Computed values

crystal & symmetry & expt. & theory & remark & result \\
\hline
Ag$_{2}$SiS$_{3}$ & C2/c & - & r²SCAN + SOC & - & valence spin splitting 0.00 meV; valence spin splitting coefficient α 0.00 eV Å; conduction spin splitting 0.00 meV; conduction spin splitting coefficient α 0.00 eV Å \\
CsPbHoBr$_{6}$ & P312 & - & DFT-HSE06 & 4f levels left out & theoretical least direct gap 4.89 eV \\
KCaP$_{3}$O$_{9}$ & Pnma & KCaP3O9 (P-6c2): volume 14.88 Å³/atom (293 K, diffraction) & DFT-r2SCAN & - & volume 16.2 Å³ per atom \\
Tb$_{2}$Mg & I4/mmm & - & DFT-r2SCAN & - & absorption of a small sphere in water (400 to 700 nm) 17 μm²/μm³; absorption of a small sphere in water (700 to 1350 nm) 6.1 μm²/μm³ \\
Sr$_{2}$CaBiO$_{6}$ & P2$_{1}$/c & - & DFT-HSE06 & - & sizes of the largest moments within atomic spheres (O) 0.25 μB \\
Rb$_{2}$MnBrCl$_{5}$ & I4mm & - & r²SCAN+U+rVV10 shifted to the HSE06 gap & - & theoretical onset above band gap 0.22 eV; onset of direct absorption at 10 per μm 2.45 eV; direct absorption at 589 nm 2.0 per μm; efficiency of an ideal solar cell 0.5 μm thick by direct absorption 20.7 % \\
Zr6In2S & Fm-3m & - & DFT-r2SCAN & - & energy above hull 76 meV/atom; cohesive energy 5.25 eV/atom; density 6.67 g/cm³ \\
Ca2Ag & Pnma & - & DFT-r2SCAN & - & reflectance (450 nm) 66 %; reflectance (550 nm) 72 %; reflectance (633 nm) 76 %; reflectance (650 nm) 76 % \\